AgCuAl2O4 (space group P-6m2) by r2SCAN → frequency-pressure slope of the highest phonon mode 4.8 cm-1/GPa, Grueneisen coefficient of the highest-lying vibrational mode 1.01, minimum phonon Gruneisen parameter with a low-frequency cutoff of 50 cm-1 -2.5, bulk modulus (K) 176 GPa
MgGa4O7 (space group C2/c) by r2SCAN → frequency-pressure slope of the highest phonon mode 5.3 cm-1/GPa, Grueneisen coefficient of the highest-lying vibrational mode 0.83, minimum phonon Gruneisen parameter with a low-frequency cutoff of 50 cm-1 -4.6, bulk modulus (K) 126 GPa
Mg3IrO6 (space group R-3) by r2SCAN → frequency-pressure slope of the highest phonon mode 5.2 cm-1/GPa, Grueneisen coefficient of the highest-lying vibrational mode 0.95, minimum phonon Gruneisen parameter with a low-frequency cutoff of 50 cm-1 0.2, bulk modulus (K) 144 GPa
Ta5N6 (space group P63/mcm) by r2SCAN → frequency-pressure slope of the highest phonon mode 3.8 cm-1/GPa, Grueneisen coefficient of the highest-lying vibrational mode 1.74, minimum phonon Gruneisen parameter with a low-frequency cutoff of 50 cm-1 0.86, bulk modulus (K) 308 GPa [experiment: bulk modulus = 287 GPa (powder, synchrotron XRD in a diamond anvil cell to 41 GPa)]
Ta3P6TeO24 (space group R3) by r2SCAN → frequency-pressure slope of the highest phonon mode 3.3 cm-1/GPa, Grueneisen coefficient of the highest-lying vibrational mode 0.14, minimum phonon Gruneisen parameter with a low-frequency cutoff of 50 cm-1 -0.6, bulk modulus (K) 50 GPa
ZrVSi (space group P4/nmm) by r2SCAN → frequency-pressure slope of the highest phonon mode 3.5 cm-1/GPa, Grueneisen coefficient of the highest-lying vibrational mode 1.42, bulk modulus (K) 153 GPa
RhO2 (space group P42/mnm) by r2SCAN → frequency-pressure slope of the highest phonon mode 5.0 cm-1/GPa, Grueneisen coefficient of the highest-lying vibrational mode 1.78, minimum phonon Gruneisen parameter with a low-frequency cutoff of 50 cm-1 -5.7, bulk modulus (K) 257 GPa
NaInSi2O6 (space group C2/c) by r2SCAN → frequency-pressure slope of the highest phonon mode 5.6 cm-1/GPa, Grueneisen coefficient of the highest-lying vibrational mode 0.57, minimum phonon Gruneisen parameter with a low-frequency cutoff of 50 cm-1 -0.7, bulk modulus (K) 107 GPa [experiment: bulk modulus = 109 GPa (single crystal, single-crystal X-ray diffraction in a diamond anvil cell to 7.83 GPa)]
Zr5Ga2C3 (space group R-3m) by r2SCAN → frequency-pressure slope of the highest phonon mode 3.8 cm-1/GPa, Grueneisen coefficient of the highest-lying vibrational mode 0.93, minimum phonon Gruneisen parameter with a low-frequency cutoff of 50 cm-1 0.93, bulk modulus (K) 146 GPa
G-phase Zr6Co16Ge7 by r2SCAN → frequency-pressure slope of the highest phonon mode 3.5 cm-1/GPa, Grueneisen coefficient of the highest-lying vibrational mode 1.76, minimum phonon Gruneisen parameter with a low-frequency cutoff of 50 cm-1 1.3, bulk modulus (K) 174 GPa
ZnRh2O4 (space group Fd-3m) by r2SCAN → frequency-pressure slope of the highest phonon mode 5.0 cm-1/GPa, Grueneisen coefficient of the highest-lying vibrational mode 1.63, minimum phonon Gruneisen parameter with a low-frequency cutoff of 50 cm-1 -0.02, bulk modulus (K) 201 GPa
CrVMo2O6 (space group R3) by r²SCAN+U → frequency-pressure slope of the highest phonon mode 4.1 cm-1/GPa, Grueneisen coefficient of the highest-lying vibrational mode 1.32, minimum phonon Gruneisen parameter with a low-frequency cutoff of 50 cm-1 0.2, bulk modulus (K) 209 GPa